Simulation summary

When GeSiO4 (#5) (biaxially strained by +2% in the (010) plane) is calculated with MACE-MPA-0 (machine-learned potential), the energy relative to the unstrained cell is 3.639 meV/atom and the mean in-plane stress, positive in tension is 1.763 GPa.
When GeBi2Te4 (#119) is calculated with GFN1-xTB (tight binding), the volume is 29 Å³/atom. Experiment gives GeBi2Te4 (R-3m) a volume of 29.61 Å³/atom (diffraction).
We ran r²SCAN+rVV10 on TaW3 (Ama2) and found that its energy of formation is 0.1 eV/atom.
We ran SevenNet-l3i5 (machine-learned potential) on LaYCu2Sb4 (#99) (biaxially strained by +2.4% in the (110) plane) and found that its volume is 25 Å³/atom.
We ran PBE+D3(BJ) on WSnSeTe3 (P3m1) and found that its theoretical band gap is 0.0 eV.
We ran DFT (PBE) on ScIn2AlO6 (#146) and found that its theoretical band gap is 2.9 eV.
We ran DFT (PBE) on TiVF6Cl2 (Fm-3m) and found that its volume is 13 Å³/atom.
We ran DFT (PBEsol) on HfZrNbN3 (#107) (under biaxial strain of +3% in the (001) plane, other dimensions fixed) and found that its mean distance to the nearest neighbour is 2.218 Å, its shortest distance from Zr to its first shell of neighbours is 2.194 Å and its longest distance from Zr to its first shell of neighbours is 2.336 Å.
We ran PET-OMAD-S+D3(BJ) (machine-learned potential) on Al8Te2Se3S3 (#8) and found that its volume is 24 Å³/atom.
When NaLiSb2F12 (#166) (biaxially strained by +0.8% in the (10-10) plane) is calculated with DFT (PBE) (remark: doubtful), the hole mass (harmonic mean over directions) is 4.591 m_e.
When In7GaAsSb7 (#160) is calculated with DFT (PBE), the theoretical band gap is 0.0 eV.
When Pb2CdSeTe2 (#107) (under biaxial strain of +3% in the (001) plane, other dimensions fixed) is calculated with DFT (PBE) (remark: doubtful), the density of states within about 0.2 eV of the Fermi level is 0.052 states/eV per atom.
When Sc2GaAl3N6 (#156) is calculated with PET-OMAD-S+D3(BJ) (machine-learned potential), the energy of formation is -1.5 eV/atom.
We ran DFT (r2SCAN) on SrIn2Ag (#123) (remark: doubtful: it includes the strain energy of another functional's geometry) and found that its energy of formation is -0.3 eV/atom.
When HgZn3Se2Te2 (#156) is calculated with PET-OMAD-S (machine-learned potential), the bulk modulus is 50 GPa.
When fcc Fe (Fm-3m) is calculated with DFT (PBE) (remark: not the ground state), the net moment is 1.1 μB/atom. In experiments on Fe (fcc, Fm-3m), the saturation moment per atom is 2.5 μB (film, metastable fcc, epitaxial, high-spin, lattice constant 3.65 A).
When TlSbTe2 (#166) is calculated with DFT (PBE), the lowest optical phonon at the zone centre (negative if imaginary) is 38.21 cm⁻¹.
We ran rigid-ion Morse (force field) on rutile SnO2 (P42/mnm) (+1.5% shear strain between [100] and [001]) and found that its lowest optical phonon at the zone centre (negative if imaginary) is 171.2 cm⁻¹.
We ran PET-OMAD-S (machine-learned potential) on Ti2CN (R-3m) (+2% biaxial strain in the (0001) plane) and found that its energy relative to the unstrained cell is 11.91 meV/atom and its mean in-plane stress, positive in tension is 9.629 GPa.
We ran PET-OMat-S (machine-learned potential) on InAl2N3 (#36) (ε_[001] = -1.5%, uniaxial) and found that its energy relative to the unstrained cell is 1.925 meV/atom and its uniaxial stress, positive in tension is -3.305 GPa.
When Zn3STe2 (#8) (biaxially strained by -1.5% in the (010) plane) is calculated with Stillinger-Weber (force field), the energy relative to the unstrained cell is 4.998 meV/atom and the mean in-plane stress, positive in tension is -2.138 GPa.
When rock salt TaC (biaxially strained by +1.5% in the (110) plane) is calculated with DFT (PBEsol), the density of states within about 0.2 eV of the Fermi level is 0.317 states/eV per atom, the mean Fermi velocity is 9.395 10⁵ m/s and the mean in-plane stress, positive in tension is 9.535 GPa.
We ran DFT (PBE) on a two-dimensional crystal of CrSe2 and found that its mean distance to the nearest neighbour is 2.489 Å, its height between the outermost atoms is 2.984 Å, its lattice constant a is 3.452 Å and its mean distance from the Cr site to its 6 nearest neighbours is 2.489 Å.
When HgAs2O6 (#162) is calculated with HSE06@PBE, the theoretical band gap is 2.4 eV.
When AsSbSeTe2 (#160) is calculated with PBE+D3(BJ), the energy of formation is -0.1 eV/atom.
When chalcopyrite CuGaTe2 (#122) is calculated with PBEsol+D3(BJ), the theoretical band gap is 0.4 eV. In the lab, it shows a band gap of 1.24 eV (chalcopyrite, direct).
We ran DFT (r2SCAN) on PbSnCl6 (#51) (remark: doubtful) and found that its density of states within about 0.4 eV of the Fermi level is 0.584 states/eV per atom.
We ran DFT (PBE) on CdHgPCl (Pmm2) (+2.4% biaxial strain in the (010) plane) and found that its mean electron mass is 0.19 m_e.
When Sn7Ge2Si7 (P3m1) is calculated with MACE-MPA-0 (machine-learned potential), the energy of formation is 0.1 eV/atom.
When Sn3Ge3N8 (#6) (biaxially strained by +1.5% in the (001) plane) is calculated with DFT (PBEsol), the volume is 15 Å³/atom.
We ran DFT (r2SCAN) on WRu2Co (#123) and found that its volume is 13 Å³/atom.
We ran MACE-MPA-0 (machine-learned potential) on CoCu3 (#166) (biaxially strained by -4.5% in the (11-20) plane) and found that its energy relative to the unstrained cell is 40.52 meV/atom and its mean in-plane stress, positive in tension is -12.83 GPa.